DFT results

Compound & Space group & Method & Volume per atom [Å³/atom] & experiment \\
\hline
ordered Hf0.5Ti0.5Si & P2_1/m, No. 11 & PET-MAD-S 1.6 (machine-learned potential) & 15.9 & - \\
zinc-blende gallium nitride & - & GFN1-xTB (tight binding) & 12.9 & GaN (P63mc): volume 11.52 Å³/atom (diffraction) \\
GeSSe & P3m1 & r2SCAN+rVV10 & 21.4 & - \\
HgBa2Ca2Mn3O8 & P4/mmm & DFT-LDA & 13.8 & - \\